PdTa2S6 (space group C2/m) by r2SCAN+rVV10 -> atomic volume 19.5 Å^3/atom [experimental value: volume = 19.25 Å³/atom (diffraction)]
BaRu2O6 (space group Amm2) by r2SCAN meta-GGA -> atomic volume 13.6 Å^3/atom
Hf3Li2O7 (space group P2_1/m) by HSE06 hybrid DFT -> magnetic moment per atom 0.00 μB per atom
diopside (calcium magnesium metasilicate) (space group C2/c) by r2SCAN meta-GGA -> volumetric mass density 3.27 g/cm³, formation energy ΔE_cp relative to the most competing phases -16 meV per atom, crystal binding energy relative to isolated atoms 6.21 eV per atom [experimental value: density = 3.3 g/cm³ (diopside, monoclinic)]